ordered Cd0.75Hg0.25S (P3m1) | PET-OMat-S (machine-learned potential) | atomic volume: 26.4 Å^3/atom
layered perovskite O4Sr2Ti | GGA-PBE | calculated E_g^dir: 2.164 eV
CoIn3Lu2 (P63/mmc), +1.2% uniaxial strain along [0001] | GGA-PBEsol | ⟨ε_⊥⟩: -0.288 %
Lu2O5Si (P21/c), -1.5% biaxial strain in the (001) plane | GGA-PBE | lattice parameter a: 8.988 Å | b: 6.498 Å | unit-cell parameter c: 6.767 Å | ρ: 7.788 g/cm3 | mean nearest-neighbor separation: 1.838 Å | shortest Si–neighbor distance in the first coordination shell: 1.624 Å [experiment: Lu2O5Si (P21/c): a = 8.987, b = 6.706, c = 6.595 Å (X-ray diffraction, on the paper's own axes); unstrained Lu2O5Si (C2/c): density = 7.4 g/cm³ (298 K, Ce-activated)]
AlO3Y (I4/mcm) | LDA (VWN) | electron effective mass m*: 0.63 m_0
Bi2Cu2InPd2Sn (P3m1), +1.12% shear strain between [1-100] and [0001] | r²SCAN | mean nearest-neighbor separation: 2.685 Å | shortest Bi–neighbor distance in the first coordination shell: 2.750 Å | largest Bi–ligand distance in the first coordination shell: 2.842 Å
AlO4ScZn (Imma) | r²SCAN | Hill shear modulus: 90.74 GPa | polycrystalline Young's modulus (Hill): 233.2 GPa | polycrystalline Poisson's ratio ν (Hill average): 0.285 | polycrystalline longitudinal sound velocity: 8.199 km s⁻¹ | aggregate shear-wave velocity V_S: 4.495 km s⁻¹
rock-salt SrO (Fm-3m) | DFT-LDA | incompressibility: 104 GPa [experiment: bulk modulus = 90.6 GPa (isothermal, powder XRD compression)]
antiperovskite Ca3OSn, +1.5% uniaxial strain along [001] | GGA-PBE | strain energy per atom: 1.258 meV/atom | σ_uniaxial (tensile > 0): 1.311 GPa
TaW3 (Ama2), +2.25% uniaxial strain along [001] | PET-OMat-S (machine-learned potential) | strain energy per atom: 6.265 meV/atom | σ_uniaxial (tensile > 0): 5.278 GPa
alpha-Li3N, -3% biaxial strain in the (10-10) plane | GGA-PBEsol | minimum optical phonon frequency ω_min at the Γ point (imaginary modes negative): -107.8 cm^-1 | average ε_∞: 5.980
Ag6InSn (P4/mmm), -1.5% biaxial strain in the (001) plane | GGA-PBE | lattice parameter a: 4.226 Å | unit-cell parameter c: 8.559 Å | ρ: 9.568 g/cm3 | mean nearest-neighbor separation: 2.988 Å | shortest In–neighbor distance in the first coordination shell: 2.988 Å | largest In–ligand distance in the first coordination shell: 2.997 Å
Hf2O8TiV (P2/m) | SevenNet-0 (machine-learned potential) (remark: without LO-TO splitting) | highest Γ-point phonon frequency: 751 cm^-1
C2Ge2Si3Ta (P3m1) | r²SCAN | ρ: 5.991 g/cm3 | mean nearest-neighbor separation: 2.125 Å | lattice parameter a: 3.006 Å | unit-cell parameter c: 15.39 Å | average distance from the Ta site to its first coordination shell: 2.099 Å
B2 PdZn (Pm-3m) | PET-MAD-S 1.6 (machine-learned potential) | Hill shear modulus: 26.23 GPa | polycrystalline Young's modulus (Hill): 73.82 GPa | elastic tensor component C11: 134.5 GPa | elastic tensor component C12: 131.7 GPa | elastic tensor component C44: 80.72 GPa | polycrystalline Poisson's ratio ν (Hill average): 0.407
ordered InP0.5Sb0.5 (R-3m), +3% biaxial strain in the (0001) plane | AM05 | DOS within ~0.2 eV of E_F: 0.517 states/eV per atom | average Fermi velocity: 7.756 10⁵ m/s
HgTe (P3221) | GGA-PBEsol (remark: doubtful) | electron effective mass m*: 0.28 m_0 [experiment: HgTe (zincblende, F-43m): electron mass = 0.031 m_e]
Bi2MnS4, two-dimensional structure | RPBE | electron affinity: 4.75 eV
IrNi3Si4 (Pm), -1% biaxial strain in the (100) plane | GFN1-xTB (tight binding) (remark: doubtful: it relaxed to a cell whose proportions differ from the given one's by over 8%) | strain energy per atom: 0.987 meV/atom | average in-plane normal stress (+ tensile, − compressive): -1.366 GPa
Hf2S3Se3Ti, two-dimensional structure, +2% biaxial strain in its plane | GGA-PBE | minimum optical phonon frequency ω_min at the Γ point (imaginary modes negative): 48.55 cm^-1
ordered Ge0.75Si0.25 (C2/m), +0.8% biaxial strain in the (100) plane | Tersoff (force field) | atomic volume: 22.2 Å^3/atom
Pb3SiS (P3m1), at 2 GPa | GGA-PBE | DOS within ~0.2 eV of E_F: 0.532 states/eV per atom
CNaPt3 (P6/mmm) | SevenNet-0 (machine-learned potential) | atomic volume: 15.0 Å^3/atom
CuO2Sn (P4mm), -1.5% biaxial strain in the (001) plane | rev-vdW-DF2 | ε_⊥ (normal to the (001) plane): 5.572 %
CdS (Cmc21) | GGA-PBE (remark: doubtful: it includes the strain energy of another functional's geometry) | formation energy: -0.65 eV/atom [experiment: CdS (P63mc): formation enthalpy = -155 kJ/mol, or -0.803 eV/atom (298 K)]
Ba2LaNbO6 (C2/m), -3.6% biaxial strain in the (001) plane, other dimensions held | r²SCAN | electron effective mass m*: 0.79 m_0
N2SnZn (R-3m) | GGA-PBEsol | minimum optical phonon frequency ω_min at the Γ point (imaginary modes negative): 69.26 cm^-1
W3MoO12 (Pmm2), +2.4% uniaxial strain along [010] | GGA-PBE (remark: doubtful) | electron effective mass m*: 0.24 m_0
Nb2P3Ta (I4/mmm) | SevenNet-l3i5 (machine-learned potential) (remark: doubtful: it relaxed to a cell whose proportions differ from the given one's by over 8%; without LO-TO splitting) | highest Γ-point phonon frequency: 402 cm^-1
kieserite-type MgH2SeO5 (C2/c), -1.5% uniaxial strain along [010] | HSE06@PBE | calculated band gap E_g: 5.44 eV
InN, +1.5% uniaxial strain along [0001] | GGA-PBE | ⟨ε_⊥⟩: -0.371 %
CrTaTe4 (P2/m), spins ferromagnetic | rev-vdW-DF2 | DOS within ~0.4 eV of E_F: 0.470 states/eV per atom | spin polarization near the Fermi level: 4.26 % | maximum local spin moment: 2.668 μB